Simulation summary

titanium sulfide (TiS₂) (I4₁/amd, #141), In-for-Ti substitution, 1 of 8 replaced by PBEsol+DMFT → largest long-lived d-shell local moment in the paramagnetic state 0.051 Bohr magnetons, max. instantaneous d moment 1.443 Bohr magnetons
La₃Au₈Al₃ intermetallic (P-1, #2), neutral Au vacancy (site 3 of 4), periodic cell with 28 atoms by DFT (r2SCAN) → electronic DOS in a window of about ±0.4 eV centered on the Fermi energy 0.522 states/eV per atom
palladium gold silicide (Pd₂AuSi₄) (R-3m, #166), (10-11) surface, thickness t = 10.0 Å by rev-vdW-DF2 → work function 4.92 eV
Y2AlCoIr2 (C2/m) by MACE-MPA-0 (machine-learned potential) → G_Hill 46.95 GPa, Young's modulus (Voigt–Reuss–Hill average) 126.4 GPa, largest normal-mode wavenumber at the simulation cell's Brillouin-zone center 312.9 cm-1, mixing energy relative to Y₂AlCo₃ and Y₂AlIr₃ in the R-3m structure -39.51 meV atom⁻¹, ν (Hill average) 0.346, longitudinal wave velocity of the polycrystalline aggregate 4.419 km/s
CsH₂PO₄ (Fdd2, #43) by MGGAC (remark: doubtful) → direction-averaged hole mass mh (harmonic mean) 5.521 m₀
Mg₃Pd₄Al intermetallic (I4/mmm, #139), neutral Al-on-Pd antisite defect, supercell size: 32 atoms, reference: pure elements by mBEEF (remark: doubtful: it includes the strain energy of another functional's geometry) → energy of formation 1.54 eV
In₂Ga₂S₃Se (Cm, #8), nanosheet, 2L by rev-vdW-DF2 → calculated energy gap 1.28 eV
TaSn₂SSe₅ (Cm, #8), nanosheet, 1-layer-thick film by BEEF-vdW (remark: doubtful: it includes the strain energy of another functional's geometry) → formation energy per atom -0.42 eV per atom
Zr8Bi (I4/mmm), (001) surface, 6.3 Å film by DFT-PBEsol → surface energy σ 1.58 J/m2
lanthanum silver tin germanide (La₃Ag₄Sn₂Ge₂) (C2/m, #12), In-for-Sn substitution, 1 of 6 replaced by SOGGA → electronic DOS in a window of about ±0.4 eV centered on the Fermi energy 0.347 states/eV per atom
Nb₂W₂S₃Se₅ (Pm, #6) by optB86b-vdW → electronic DOS in a window of about ±0.4 eV centered on the Fermi energy 0.441 states/eV per atom
Ta₄V₄FeCo₃ intermetallic (P422, #89) by hybrid DFT (HSE06) → electronic DOS in a window of about ±0.4 eV centered on the Fermi energy 0.697 states/eV per atom, mixing energy relative to TaVCo and TaVFe in the P4/nbm structure -0.384 meV atom⁻¹
CoCNO2H5Cl2 (C2/c), neutral O vacancy, 48-atom cell by r2SCANh → total magnetic moment per cell 10 Bohr magnetons, maximum local spin moment 2.707 Bohr magnetons
indium mercury selenide (In₄HgSe₃) (Pmn2₁, #31), (110) surface, thickness t = 12.0 Å by DFT (LDA) → ionization potential (IP) 4.46 eV
potassium sodium phosphide (KNa₂P) (Fm-3m, #225), (110) surface, thickness t = 7.6 Å by SCAN+rVV10 → CBM depth below vacuum 2.79 eV
magnesium lead selenide (MgPbSe₂) (R3m, #160) by DFT (r2SCAN) → a-axis lattice constant 4.031 angstrom, lattice constant c 21.28 angstrom
Zn2Sn2P3As (C2) by DFT (LDA) (remark: doubtful: it includes the strain energy of another functional's geometry) → formation energy per atom -0.17 eV per atom
Ga5Al7 (C2/m), (100) surface, 13.1 Å film by OFR2 (remark: doubtful: it includes the strain energy of another functional's geometry) → surface energy σ 0.67 J/m2
potassium calcium tin sulfide (K₂CaSn₂S₄) (C2/m, #12), (010) surface, thickness t = 8.1 Å by DFT (r2SCAN) → CBM depth below vacuum 3.08 eV
copper tin bismuth telluride (CuSnBiTe₃) (P2₁/m, #11), (110) surface, thickness t = 7.7 Å by BEEF-vdW → calculated energy gap 0.67 eV
silver chromium oxide (Ag₂CrO₂) (P-3m1, #164), (10-10) surface, thickness t = 7.6 Å by hybrid DFT (HSE06) → calculated energy gap 0.00 eV
nickel vanadium oxide (Ni₃V₂O₈) (Cmce, #64), Li-for-vanadium substitution, 1 of 4 replaced by BLYP (remark: doubtful: the moment doesn't fit the electron count, so bands are partly filled on this k-mesh) → total magnetic moment per cell 9.873 Bohr magnetons, maximum local spin moment 1.505 Bohr magnetons
Ag7In6 (R-3m), neutral In vacancy (8-fold site), 26-atom cell, Ag-rich by DFT (LDA) (remark: doubtful: it includes the strain energy of another functional's geometry) → energy of formation 1.05 eV
Ta₄MoS₃Se₇ (Cm, #8), Cl-for-S substitution (site 1 of 3), 1 of 9 replaced by r2SCAN+SOC (remark: doubtful: the cells may differ in a second way, such as a distortion that only some of them made, so their differences needn't come from the stated change) → electronic DOS in a window of about ±0.4 eV centered on the Fermi energy 0.469 states/eV per atom
MgTl₂SiSe₄ (I-42m, #121), As-for-Se substitution, 1 of 16 replaced by DFT (r2SCAN) → substitutional energy 2.23 eV
TaRu3Al2 (P4/mmm) by DFT (LDA) → calculated energy gap 0.00 eV
chromium manganese silicide (CrMn₂Si) (Fm-3m, #225), (110) surface, thickness t = 3.9 Å by DFT-PBEsol (remark: doubtful) → surface energy σ 2.72 J/m2
niobium vanadium carbide (NbV₅C₄) (P4/m, #83) by DFT-PBEsol (remark: doubtful) → G_Hill 163.2 GPa, ν (Hill average) 0.267, longitudinal wave velocity of the polycrystalline aggregate 8.660 km/s, polycrystalline shear wave velocity 4.880 km/s, Debye temperature from elastic constants 760.8 K
Fe₂Pt₂Ni₅ intermetallic, thin (100)-oriented layer, thickness ≈ 12 Å, indices referred to the ordered cell by BEEF-vdW → electronic DOS in a window of about ±0.2 eV centered on the Fermi energy 1.097 states/eV per atom, spin polarization near the Fermi level -71.42 %, maximum local spin moment 2.794 Bohr magnetons
Ag₂CdSiS₄ (Pmn2₁, #31), Hf-for-Cd substitution, 1 of 4 replaced by hybrid DFT (HSE06) → calculated width of the largest electronic gap close to EF 2.281 eV, calculated energy of the lowest unoccupied state relative to the highest occupied state 0.207 eV [experiment: undoped Ag2CdSiS4 (Pmn21): band gap 2.56 eV (powder, diffuse reflectance)]
mercury zinc sulfide (HgZn₅S₆) (P3m1, #156) by hybrid DFT (HSE06) → calculated width of the largest electronic gap close to EF 1.982 eV, calculated energy of the lowest unoccupied state relative to the highest occupied state 1.982 eV
hafnium titanium bismuth phosphide (Hf₃TiBi₂P₂) (P3m1, #156), Sb-for-Bi substitution (next to 6 Hf), 1 of 8 replaced by hybrid DFT (HSE06) → substitutional energy -0.73 eV